Formula; Space group; System; Theory; Result; experiment
K2LiOsO6; Fmm2; -; r2SCAN; "volumetric mass density 4.68 g/cm3; energy above the lowest-energy combination of other phases 74 meV per atom; cohesive energy 4.29 eV atom⁻¹"; -
BaPdSb; P63/mmc; -; r2SCAN; calculated band gap 0.00 eV; -
PbFCl-type barium fluoroiodide; -; -; optB86b-vdW; cell volume per atom 28.4 Å^3/atom; volume 28.74 Å³/atom (diffraction)
Ti2N2IBr; P2/c; -; r2SCAN+rVV10; "volumetric mass density 4.61 g/cm3; energy above the lowest-energy combination of other phases -3 meV per atom; cohesive energy 5.24 eV atom⁻¹"; -
C2CoHf; P4/nmm; -; r2SCAN; "shear modulus G 144 GPa; modulus of elasticity 368 GPa"; -
Ag2HgPd3Te2; Pmma; -; PBEsol, at 300 K with vibrations; vibrationally corrected PBEsol equilibrium volume at room temperature 19.20 Å^3/atom; -
HfSiCl; P4/nmm; -; r2SCAN+rVV10; formation energy per atom -1.00 eV atom⁻¹; -
AsHfMo; Pnma; -; r2SCAN; net magnetization 0.00 μB/atom; -
BeB2N2; P63/mmc; -; r2SCAN; cell volume per atom 7.1 Å^3/atom; -
Al3Pd2Th; P6/mmm; spin polarization neglected; PBE; "volumetric mass density 7.92 g/cm3; cohesive energy 4.85 eV atom⁻¹; D(E_F) 0.35 per eV per atom"; -
B2KO6Ta; Pmn21; -; r2SCAN; net magnetization 0.00 μB/atom; -
K4Se4Zr; P-421c; spin polarization neglected; PBE; calculated band gap 2.62 eV; -